According to DFT (r2SCAN), Al6PAs5 [P-4m2] has a V/N of 22 Å³/atom.

According to hybrid DFT (HSE06), LiSrAs [P4/nmm] has a V/N of 23 Å³/atom. When LiSrAs (Pnma) is measured, the volume is 23.13 Å³/atom (295 K, diffraction).

At the AM05 level, MgLa2Zn3Al4 [P-4m2] shows a V/N of 20 Å³/atom.

At the DFT-PBEsol level, Mg6ZnO7 [I4/mmm] shows a V/N of 9 Å³/atom.

At the hybrid DFT (HSE06) level, Sc2RhZn [Fm-3m] shows a V/N of 18 Å³/atom.

According to DFT (LDA), TiSiC2 [P-4m2] has a V/N of 11 Å³/atom.

According to SevenNet-l3i5 (machine-learned potential), Na4BeAs2 [R-3m] has a V/N of 26 Å³/atom.

According to r²SCAN+D3(BJ), TiPt2S2Se4 [P3m1] has a V/N of 21 Å³/atom.

According to rVV10, MoV2S6 [R-3] (+2.4% strain applied along the [11-20] axis) has a V/N of 18 Å³/atom.

According to AM05, CePdP [P6_3/mmc] has a V/N of 19 Å³/atom.

At the DFT (r2SCAN) level, FrCsPb2F6 [Fm-3m] (-1.6% (111) biaxial strain) shows a V/N of 22 Å³/atom.

According to AM05, Pt3Cu2 [R-3m] (under an applied pressure of 16 GPa) has a V/N of 13 Å³/atom.